Calculated properties

Crystal  Symmetry  System  expt.  Functional  Remark  Result
HgMg4S5  Cm  Cl substituting for S (site 2 of 5), 1 in 15  -  LAK  doubtful: the moment doesn't fit the electron count, so bands are partly filled on this k-mesh  net magnetic moment of the simulation cell (spin only) 0.556 μB; highest spin magnetic moment among all atomic sites 0.059 μB
Na$_{2}$LiN$_{3}$C$_{3}$O$_{3}$  Cm, #8  -  -  DFT (PBE)  -  theoretical density 1.778 g/cm^3; average nearest-neighbor distance 1.490 Å; unit-cell parameter a 6.194 Å; length of lattice vector b 10.76 Å; unit-cell edge length c 5.426 Å; β (conventional cell) 112.4 degrees
GaTe  R3m, #160  sheet, 1 monolayer  GaTe (C2/m): ionisation energy = 4.95 eV  PBE+D3(BJ)  -  ionization potential 5.3 eV
GaAl2As3  P3m1  (11-20) surface, 6.0 Å film  -  r2SCAN meta-GGA  -  calculated band gap 0.6 eV
InGa$_{2}$Se$_{3}$  Cm, #8  -  -  PET-OMat-S+D3(BJ) (machine-learned potential)  without LO-TO splitting  highest Γ-point phonon frequency 286 cm^-1
K$_{3}$Au$_{3}$Sb$_{2}$  R-3m, #166  neutral Sb vacancy defect, supercell size: 32 atoms  -  PBE+D3(BJ)  doubtful  net magnetic moment of the simulation cell (spin only) 0.246 μB; highest spin magnetic moment among all atomic sites 0.049 μB
GeTiSn₂O₈  R3m, No. 160  -  -  MACE-MPA-0 (machine-learned potential)  doubtful: the cell and its end members may not have kept one structure  energy relative to the composition-weighted average of GeTi$_{3}$O$_{8}$ and GeSn$_{3}$O$_{8}$ in their R3m forms -23.39 meV/atom
TaMoS$_{3}$Se  P3m1, #156  Bi substitutional on Ta, 1 out of 4  -  PBE+D3(BJ)  -  density of states within about 0.4 eV of the Fermi energy 0.220 states/eV per atom
wurtzite ZnO  -  (10-10) slab, 5.6 Å thick film  bulk ZnO (P63mc): band gap = 3.44 eV (0 K, direct)  HSE06@PBE  -  calculated band gap 3.0 eV
AlBAs$_{2}$  I2$_{1}$2$_{1}$2$_{1}$, #24  neutral antisite B on the As sublattice (site 1 of 3), 32-atom simulation cell, with respect to the elemental phases  -  r2SCAN meta-GGA  -  E$_{form}$ 2.6 eV
LaScNb$_{2}$O$_{8}$  Cm, #8  -  -  optB88-vdW  doubtful  electron effective mass 1.56 m_0
wurtzite MgO  P6$_{3}$mc, #186  N substitutional on O, 2.78% N substitution  undoped MgO (rock salt, Fm-3m): band gap = 7.83 eV  HSE06 hybrid DFT  doubtful  calculated maximum gap around the Fermi energy 2.614 eV
Zn$_{2}$SeS  P-4m2, #115  -  -  PW91  -  calculated band gap 1.5 eV
CoCrS$_{2}$Br$_{2}$  Pmm2, #25  sheet, number of layers: 2  -  DFT-LDA  doubtful  density of states within about 0.2 eV of the Fermi energy 0.279 states/eV per atom; spin polarization around the Fermi energy 18.01 %
CoRhAl$_{6}$  P-6m2, #187  -  -  DFT (PBE)  -  unit-cell parameter a 4.222 Å; unit-cell edge length c 7.683 Å
PbSi$_{3}$  R3m, #160  As substitutional on Si (next to 3 Pb and 1 Si), 4.76% As substitution  -  SCAN  doubtful  density of states within about 0.4 eV of the Fermi energy 0.170 states/eV per atom